CoNiAl2 [No. 225] was studied in DFT-r2SCAN, where its theoretical density equals 6.09 g/cm3, its energy above the lowest-energy combination of other phases equals -8 meV per atom, its E_coh per atom equals 4.75 eV/atom and its electronic DOS g(EF) equals 0.21 per eV per atom.
MoS2: monolayer MoS2 with 3 O added, structure 925966 was studied in PBEsol, where its energy difference ΔE with respect to the starting configuration equals -5.36 eV.
Within DFT-r2SCAN, aluminum tetraoxycarbide (Al4CO4) [No. 36] is found to have a theoretical density of 2.74 g/cm3, an energy above the lowest-energy combination of other phases of -2 meV per atom and an E_coh per atom of 6.22 eV/atom.
SrSeCl [No. 12] was studied in vdW-DF-cx, where its net magnetization equals 0.00 Bohr magnetons per atom.
Ba2SmInTe5 [Cmc21] was studied in r²SCAN+rVV10, where its theoretical density equals 5.91 g/cm3 and its energy above the lowest-energy combination of other phases equals -14 meV per atom.
Within r²SCAN+rVV10, a (10-10) slab of germanium telluride (GeTe) [No. 186] is found to have a surface energy of 0.34 J/m².
Within r²SCAN+rVV10, AgGeI3 [No. 156] is found to have a net magnetization of 0.00 Bohr magnetons per atom.
Zr11Te8(10-1) surface [No. 12] was studied in r²SCAN+rVV10, where its surface energy equals 0.48 J/m².
aluminum arsenate (AlAsO4) [No. 109] was studied in r²SCAN+rVV10, where its average volume per atom equals 8.9 Å3/atom. Experiment gives AlAsO4 (P3121) a volume of 13.61 Å³/atom (173 K, diffraction).
IrInSn [No. 70] was studied in DFT-r2SCAN, where its theoretical density equals 11.75 g/cm3, its energy above the lowest-energy combination of other phases equals 76 meV per atom, its E_coh per atom equals 4.48 eV/atom and its electronic DOS g(EF) equals 0.38 per eV per atom.
Within DFT-HSE06, zinc-blende gallium phosphide is found to have a calculated band-gap energy of 2.29 eV. In experiments on GaP (F-43m), the band gap is 2.26 eV (approximate).
CaCu5-type ThIr5 was studied in DFT-PBE, where its average volume per atom equals 17.9 Å3/atom. In experiments on it, the volume is 17.48 Å³/atom (diffraction).
Pr2Pd3Ge5 [No. 72] was studied in DFT-r2SCAN (remark: 4f moments left out), where its net magnetization equals 0.00 Bohr magnetons per atom.
CrB-type ZrAl was studied in DFT-r2SCAN, where its elastic shear modulus equals 74 GPa and its elastic modulus equals 184 GPa.
Within PBEsol, Si: silicon with 1 B added and 4 Si removed, in charge state −2, structure 88e79d is found to have an energy difference ΔE with respect to the starting configuration of -0.55 eV.
La2RuI2 [No. 160] was studied in optB86b-vdW, where its calculated minimum direct band gap equals 1.08 eV.